{"compound": "Zn(OH)I", "space_group": "Cc", "method": "r²SCAN+rVV10", "mean atomic volume [Å^3/atom]": 21.5}
{"compound": "Ni3ZnAlGe", "space_group": "P-6m2", "system": "no spin", "method": "DFT-r2SCAN", "mean atomic volume [Å^3/atom]": 13.7}
{"compound": "CuHgSCl", "space_group": "P2/m", "experimental value": "CuHgSCl (Pbam): volume 22.36 Å³/atom (diffraction)", "method": "r²SCAN+D4", "mean atomic volume [Å^3/atom]": 22.0}
{"compound": "Lu2O2S", "space_group": "P-3m1", "method": "rev-vdW-DF2", "mean atomic volume [Å^3/atom]": 15.4}
{"compound": "O5TeW", "space_group": "P2/c", "method": "r²SCAN+rVV10", "mean atomic volume [Å^3/atom]": 14.2}
{"compound": "BaCd3Ge2", "space_group": "P6/mmm", "method": "DFT-r2SCAN", "mean atomic volume [Å^3/atom]": 25.5}
{"compound": "LaLiPd2", "space_group": "Fm-3m", "method": "DFT-r2SCAN", "mean atomic volume [Å^3/atom]": 20.5}
{"compound": "ordered RbHg0.5Cd0.5Br3", "space_group": "Fm-3m", "method": "r²SCAN+rVV10", "mean atomic volume [Å^3/atom]": 33.2}
{"compound": "Lu5Ir2Si2Te4", "space_group": "Pm", "method": "DFT-r2SCAN", "mean atomic volume [Å^3/atom]": 25.3}
{"compound": "CoSiTa", "space_group": "P-62m", "method": "r²SCAN+rVV10", "mean atomic volume [Å^3/atom]": 13.1}
{"compound": "O4RbVZn", "space_group": "Pna21", "method": "DFT-r2SCAN", "mean atomic volume [Å^3/atom]": 16.9}
{"compound": "NO2Cl", "space_group": "P21", "method": "optB86b-vdW", "mean atomic volume [Å^3/atom]": 17.6}
{"compound": "BaBi2", "space_group": "P21/m", "method": "r²SCAN+rVV10", "mean atomic volume [Å^3/atom]": 37.4}
{"compound": "GdReMnH7", "space_group": "R3m", "method": "DFT-r2SCAN", "mean atomic volume [Å^3/atom]": 9.1}
{"compound": "AlInS3", "space_group": "Cc", "method": "HSE06+D3", "mean atomic volume [Å^3/atom]": 22.7}
{"compound": "MgCu2-type lanthanum dialuminide", "method": "DFT-r2SCAN", "mean atomic volume [Å^3/atom]": 22.4}
{"compound": "HfNPdZr", "space_group": "Cmcm", "method": "DFT-r2SCAN", "mean atomic volume [Å^3/atom]": 15.2}
{"compound": "MgRu2Y3", "space_group": "P4/mmm", "method": "r²SCAN+rVV10", "mean atomic volume [Å^3/atom]": 22.3}
{"compound": "BBeTi", "space_group": "Imma", "method": "r²SCAN+rVV10", "mean atomic volume [Å^3/atom]": 9.8}
{"compound": "Mg3Sb", "space_group": "I4/mmm", "method": "DFT-r2SCAN", "mean atomic volume [Å^3/atom]": 22.6}
{"compound": "Zr4PSI4", "space_group": "P2/m", "method": "DFT (LDA)", "mean atomic volume [Å^3/atom]": 24.8}
{"compound": "LiMgSi", "space_group": "P-62m", "method": "DFT-r2SCAN", "mean atomic volume [Å^3/atom]": 17.5}
{"compound": "PbTe3Tl4", "space_group": "I4/mcm", "experimental value": "volume 31.96 Å³/atom (diffraction)", "method": "r²SCAN+rVV10", "mean atomic volume [Å^3/atom]": 32.5}
{"compound": "Cd2Cl2Se", "space_group": "I-4m2", "method": "r²SCAN+D4", "mean atomic volume [Å^3/atom]": 27.7}
{"compound": "LuN6ScW2", "space_group": "Pc", "method": "r²SCAN+rVV10", "mean atomic volume [Å^3/atom]": 11.3}
{"compound": "HNb2Te4", "space_group": "R3m", "method": "DFT-r2SCAN", "mean atomic volume [Å^3/atom]": 24.9}
{"compound": "ScMnCo3Si", "space_group": "P3m1", "method": "DFT-r2SCAN", "mean atomic volume [Å^3/atom]": 12.1}
{"compound": "beta-copper iodide", "space_group": "P63mc", "experimental value": "volume 28.51 Å³/atom (diffraction)", "method": "r²SCAN+rVV10", "mean atomic volume [Å^3/atom]": 26.7}
{"compound": "Aurivillius-phase barium bismuth tantalate", "space_group": "I4/mmm", "experimental value": "volume 14.09 Å³/atom (diffraction)", "method": "DFT-r2SCAN", "mean atomic volume [Å^3/atom]": 13.7}
{"compound": "RbBa2SbO", "space_group": "P4/mmm", "method": "r²SCAN+rVV10", "mean atomic volume [Å^3/atom]": 31.4}
{"compound": "NiPdZn2", "space_group": "I4/mmm", "method": "DFT-PBEsol", "mean atomic volume [Å^3/atom]": 12.7}
{"compound": "Pt4CuBi4", "space_group": "P-6m2", "method": "r²SCAN+rVV10", "mean atomic volume [Å^3/atom]": 21.2}